First-principles data

| compound | space group | system | functional | remark | result | experimental value |
|---|---|---|---|---|---|---|
| cubic MoFe2Al | Fm-3m | - | AM05 | not the ground state | density of states N(E) averaged over approximately EF ± 0.2 eV 0.947 states/eV per atom; average Fermi velocity 1.765 10⁵ m/s; spin polarization near the Fermi level 79.10 %; largest atomic spin magnetic moment 0.443 Bohr magnetons | - |
| cubic potassium tantalate | Pm-3m | (111)-plane biaxial strain: +2.4% | PBEsol | without LO-TO splitting | highest-frequency Γ mode without LO–TO splitting 507 1/cm | unstrained KTaO3 (Pm-3m): highest zone-centre phonon = 543 cm⁻¹ (powder, 300 K, infrared reflectivity) |
| orthorhombic Pt3Ni2Ge2Si3 | Cmmm | - | r2SCAN+rVV10 | - | density of states N(E) averaged over approximately EF ± 0.2 eV 0.373 states/eV per atom | - |
| zinc-blende gallium nitride | - | - | LDA | - | GH 111.1 GPa; VRH-averaged elastic modulus E 281.4 GPa; elastic stiffness c11 286.4 GPa; elastic stiffness c12 157.9 GPa; elastic stiffness c44 160.3 GPa | C11 = 285 GPa (4.7 K, picosecond acoustics); GaN (F-43m): Young's modulus = 293 GPa (film, Berkovich nanoindentation), C12 = 149 GPa (film, 515 nm, 295 K, surface Brillouin scattering), C44 = 157.7 GPa (film, 515 nm, 295 K, surface Brillouin scattering); GaN (wurtzite, P63mc): shear modulus = 121 GPa (single crystal, indentation) |
| hcp In | P63/mmc | - | SCAN | - | calculated Eg 0.00 eV | In (I4/mmm): band gap = 0 eV (a metal, no gap) |
| 1T-SnSSe | - | - | MS2 | - | direction-averaged hole mass mh (harmonic mean) 0.710 m0 | - |
| InGa2AlS6 | R3 | - | MACE-MPA-0 (machine-learned potential) | - | lowest ω_opt(Γ) (< 0 if imaginary) 64.27 1/cm | - |
| GaBNSb | P-6m2 | - | PBE+D3(BJ) | - | lowest ω_opt(Γ) (< 0 if imaginary) -192.8 1/cm | - |
| rhombohedral ordered InAs0.5Sb0.5 | R3m | - | PBEsol | - | volume per atom 31.4 Å^3/atom | - |
| BiGaN2 | P3m1 | - | PBE | without LO-TO splitting | highest-frequency Γ mode without LO–TO splitting 534 1/cm | - |
| GeSnO4 | P321 | - | MACE-MPA-0 (machine-learned potential) | - | formation energy per atom -1.59 eV per atom | - |
| orthorhombic ordered Hf0.5Zr2.5Ti2Si3 | Amm2 | (001)-plane biaxial strain: +3% | PBE | - | volume per atom 18.3 Å^3/atom | - |
| monoclinic ordered Sn0.125Si0.875C | Pm | - | HSE06@PBE | - | calculated smallest valence-to-conduction band gap at the same k-point 2.512 eV | - |
| orthorhombic ordered Hf0.5Zr0.5MoN2 | Pmm2 | (001)-plane biaxial strain: -2% | r2SCAN | - | volume per atom 10.6 Å^3/atom | - |
| rhombohedral ordered ZnS0.5Se0.5 | R3m | under uniaxial strain of +1.2% in the [0001] direction | PW91 | - | energy difference ΔE with respect to the unstrained lattice 0.974 meV atom⁻¹; σ (uniaxial, tension positive) 1.238 GPa | - |
| orthorhombic LiScSe2 | Imma | - | PBEsol | - | volume per atom 19.8 Å^3/atom | - |
| TiPtSi2 | P21/m | +2.25% biaxial strain in the (001) plane | PBEsol | - | length of lattice vector a 5.674 Å; lattice constant b 3.782 Å; unit-cell parameter c 5.831 Å; theoretical density 7.940 g/cm3; average nearest-neighbor distance 2.478 Å; minimum first-shell coordination distance d_min of Ti 2.547 Å | - |
| NaHgSb | P63/mmc | - | PBE | - | volume per atom 30.4 Å^3/atom | - |
| monoclinic CaZn5O6 | Cm | - | PBE0@PBE | - | calculated smallest valence-to-conduction band gap at the same k-point 3.543 eV | - |
| tetragonal ordered Ge0.75Si0.25 | P-4m2 | - | PBE | - | bulk elastic modulus 68 GPa | - |
| Li3NbS4 | P-43m | - | PBEsol | - | formation energy per atom -1.13 eV per atom | - |
| monoclinic ordered Ba0.5Sr0.5TiO3 | Cm | +1.8% shear deformation between [100] and [010] | PBE | - | average nearest-neighbor distance 2.049 Å; minimum first-shell coordination distance d_min of Sr 2.666 Å; longest Sr–X distance (X = first-shell neighbor) 2.987 Å | - |
| SnSe | Fm-3m | on the lattice of CdSe | PBE | - | bulk elastic modulus 91 GPa | unstrained SnSe (alpha-SnSe, GeS type, orthorhombic Pnma): bulk modulus = 31.1 GPa (synchrotron powder XRD in DAC) |
| AlNiCu | I4mm | - | MACE-MPA-0 (machine-learned potential) | - | bulk elastic modulus 145 GPa | - |
| orthorhombic LiCuInS3 | Imm2 | - | PBE | - | formation energy per atom -0.36 eV per atom | - |
| hexagonal yttrium disilicide | - | with the lattice vectors of YGa2 | LDA | - | density of states N(E) averaged over approximately EF ± 0.2 eV 0.587 states/eV per atom; average Fermi velocity 7.021 10⁵ m/s | - |
| Zr2N | P42/mnm | +3.6% uniaxial strain along [001], other dimensions held | r2SCAN | - | density of states N(E) averaged over approximately EF ± 0.2 eV 0.470 states/eV per atom; energy difference ΔE with respect to the unstrained lattice 22.77 meV atom⁻¹; σ (uniaxial, tension positive) 12.18 GPa | - |
| tetragonal FeZnTe2 | P-4m2 | - | PBEsol | - | volume per atom 26.6 Å^3/atom | - |
| ordered W0.5Mo0.5S2 | - | 2D sheet, under an in-plane biaxial strain of +1% | PBE | - | calculated smallest valence-to-conduction band gap at the same k-point 1.611 eV | - |
| trigonal CdSc2Si2O8 | P-3c1 | - | PBE | - | theoretical density 3.381 g/cm3; average nearest-neighbor distance 1.743 Å; length of lattice vector a 5.379 Å; unit-cell parameter c 15.15 Å; average distance from the Cd site to its 6 nearest neighbors 2.389 Å | - |
| SrPbHf2S6 | Amm2 | - | PW91 | - | electron band mass 0.41 m0 | - |
| tetragonal TaGeSi | I4mm | - | PBE | - | volume per atom 15.6 Å^3/atom | - |